Simulation summary

DFT-PBEsol gives HfSi₂O₆ (C222, No. 21) (remark: doubtful) a length of lattice vector b of 9.831 Å and an average distance from the Hf site to its 4 nearest neighbors of 1.928 Å.

DFT-PBEsol predicts that Au2PdIn (Pmmm) (remark: doubtful: the k-mesh, or the interpolation on it, may be too coarse) has a length of lattice vector b of 4.075 Å and a unit cell dimension c of 4.143 Å.

DFT-PBEsol gives β-SnF2 (P212121) a length of lattice vector b of 5.231 Å, a unit cell dimension c of 8.189 Å, a ρ of 5.061 g cm⁻³, an average nearest-neighbor distance of 2.126 Å and a shortest Sn nearest-neighbor distance of 2.121 Å. Measurements on it find a = 4.989, b = 5.139, c = 8.478 Å (powder, diffraction, on the paper's own axes). Measurements on SnF2 (monoclinic, C2/c) find a density of 4.875 g/cm³ (single crystal, 293 K, X-ray).

DFT-PBE predicts that AgCuO₂ (C2/m, No. 12) (-3% isotropic strain within the (001) plane) has a length of lattice vector b of 2.737 Å, a unit cell dimension c of 6.038 Å, an average nearest-neighbor distance of 1.919 Å, a shortest center-to-vertex distance in the O coordination polyhedron of 1.855 Å and a largest O–ligand distance in the first coordination shell of 1.855 Å. In the lab, AgCuO2 (C2/m) shows a = 6.076, b = 2.809, c = 5.873 Å (neutron powder diffraction, on the paper's own axes).

DFT-PBEsol predicts that FePI (Pmn2₁, No. 31) (remark: doubtful) has a length of lattice vector b of 5.105 Å, a shortest center-to-vertex distance in the I coordination polyhedron of 2.571 Å and a largest I–ligand distance in the first coordination shell of 2.851 Å.

DFT-PBEsol predicts that InCu₇O₄ (P2/m, No. 10) (remark: doubtful) has a length of lattice vector b of 5.762 Å and a unit cell dimension c of 6.830 Å.

r²SCAN+D3(BJ) gives alpha-AuO₂F₆ (remark: doubtful: two programs disagree under rev-vdW-DF2) a length of lattice vector b of 4.962 Å, a unit cell dimension c of 5.074 Å, a shortest center-to-vertex distance in the O coordination polyhedron of 1.165 Å and a largest O–ligand distance in the first coordination shell of 1.165 Å. As measured, it has a = 4.933, b = 4.973, c = 5.006 Å (diffraction, on the paper's own axes).

DFT-PBEsol predicts that a two-dimensional structure of GeS (remark: doubtful) has a length of lattice vector b of 4.004 Å.

DFT-PBEsol predicts that NaLiC₂ (Imm2, No. 44) has a length of lattice vector b of 5.082 Å, a unit cell dimension c of 5.920 Å, a ρ of 1.496 g cm⁻³ and an average nearest-neighbor distance of 1.820 Å.

PBE+D3(BJ) predicts that MgSn₃O₄ (Cm, No. 8) (ε_[001] = +1.2%, uniaxial) has a length of lattice vector b of 4.349 Å, a unit cell dimension c of 11.64 Å, a ρ of 5.730 g cm⁻³, an average nearest-neighbor distance of 2.101 Å, a shortest center-to-vertex distance in the O coordination polyhedron of 1.972 Å and a largest O–ligand distance in the first coordination shell of 2.748 Å.

DFT-PBEsol predicts that α-BiB₃O₆ (C2, No. 5) (ε_[001] = -0.8%, uniaxial) (remark: doubtful) has a length of lattice vector b of 5.201 Å. As measured, BiB3O6 (monoclinic, C2) has a = 7.116, b = 4.993, c = 6.508 Å (crystal structure from earlier work, on the paper's own axes).

DFT-PBEsol predicts that Au2CuIn (Pmmm) (remark: doubtful: the k-mesh, or the interpolation on it, may be too coarse) has a length of lattice vector b of 4.062 Å and a unit cell dimension c of 4.116 Å.